WC predicts that CuNiZn2S8 (space group P-1) has a calculated Eg of 0.00 eV.
DFT-PBE predicts that the GaScO3(100) surface (space group C2/m) (12.7 Å thick layer) has a surface formation energy of 0.51 J/m^2.
DFT-PBE gives Sn_Al (site 5 of 5) in WMoAl10 (space group P312) (1 in every 30 substituted) a DOS near EF (about ±0.4 eV) of 0.199 states/eV per atom.
rVV10 gives a sheet of CdI2-type FeBr2 (space group P-3m1) (2 layers) a WF of 5.45 eV.
DFT-PBE gives the SnSi2(11-20) surface (space group P3m1) (slab thickness 8.2 Å, H-passivated) a calculated Eg of 1.24 eV.
DFT-PBEsol predicts that Ga2Al3NP4 (space group Cm) (remark: doubtful) has a hole eff. mass (directional harmonic avg.) of 0.310 m0.
DFT (LDA) gives neutral Va_N (next to 3 Ti and 3 V) in ZrTiVN3 (space group P3m1) (24-atom host supercell, chemical potentials taken from the elemental phases) (remark: doubtful: it includes the strain energy of another functional's geometry) a formation enthalpy of 2.98 eV.
DFT-PBE predicts that Li4Mg2AuGa (space group R3m) has a DOS near EF (about ±0.2 eV) of 0.316 states/eV per atom.
DFT-PBEsol gives the HfMoN2(11-20) surface (space group P-6m2) (9.1 Å thick layer) (remark: doubtful: it includes the strain energy of another functional's geometry) a surface formation energy of 1.57 J/m^2.
PBE+D2 predicts that the Al2PAs(11-20) surface (space group P3m1) (11.9 Å thick layer) has a CBM depth below vacuum of 3.87 eV.
DFT (LDA) predicts that Al_Si (6-fold site) in Ge2SiN4 (space group R3m) (1 in every 4 substituted) (remark: doubtful) has a total spin moment per cell of 0.369 Bohr magnetons and a maximum local spin moment of 0.037 Bohr magnetons.
MACE-MPA-0 (machine-learned potential) gives Ba3SrHg2Bi4 (space group Cm) a formation energy from the elements of -0.70 eV/atom.
revPBE gives the (11-20) surface of Ge3Si (space group P3m1) (12.0 Å film, hydrogen-capped) a CBM depth below vacuum of 3.28 eV.
PET-OMAD-S (machine-learned potential) predicts that Ga2PAs (space group C2) has an atomic volume of 21.4 A^3/atom.
HSE06@PBE gives the (100) surface of SnSiO4 (space group I-4) (10.5 Å film) a CBM depth below vacuum of 5.01 eV.
DFT-PBEsol predicts that the 2H-SiGe(10-10) surface (slab thickness 10.2 Å, H-passivated) has a calculated Eg of 0.74 eV. As measured, Si0.5Ge0.5 (alloy, amorphous) has an optical gap of 1.45 eV (film, hydrogenated a-Si,Ge:H, about 50 at.% Ge, glow discharge, Tauc plot).
DFT (r2SCAN) predicts that the FeSi-type PtAl(110) surface (3.4 Å thick layer) (remark: doubtful: it includes the strain energy of another functional's geometry) has a surface formation energy of 1.74 J/m^2.
DFT (r2SCAN) predicts that neutral Vac_Bi (next to 3 Ga and 1 In) in InGa2SbBi2 (space group P3m1) (24 atoms/cell) has a mean radial displacement of the defect's first coordination shell (positive outward) of -0.202 Å and a largest host-atom relaxation distance of 0.979 Å.
DFT-PBE predicts that O_N (site 3 of 3) in HfZr3N4 (space group Pmmm) (1 in every 16 substituted) has a substitution energy of -1.38 eV.
DFT-PBE gives Fe substituting for B in In2BPAs2 (space group I-4m2) (1 in 5) a substitution energy of -1.28 eV.
PET-MAD-S 1.6 (machine-learned potential) predicts that Ge substituting for Sb in zinc-blende GaSb (space group F-43m) (1 in 16) has a substitution energy of 0.43 eV.
PET-OMat-S (machine-learned potential) gives CdGeP2 (space group R3m) an atomic volume of 23.9 A^3/atom. When CdGeP2 (I-42d) is measured, the volume is 22.15 Å³/atom (diffraction).
DFT-PBEsol predicts that the CoNi2Al3(010) surface (space group P2_1/m) (4.0 Å thick layer) has a WF of 4.82 eV.
DFT-PBEsol predicts that the (100) surface of IrCo2Pt (space group I-4m2) (5.5 Å film) has an average nearest-neighbor distance of 2.531 Å, a slab thickness d between the centres of the outermost atoms of 3.642 Å and a separation of the closest pair of atoms of 2.470 Å.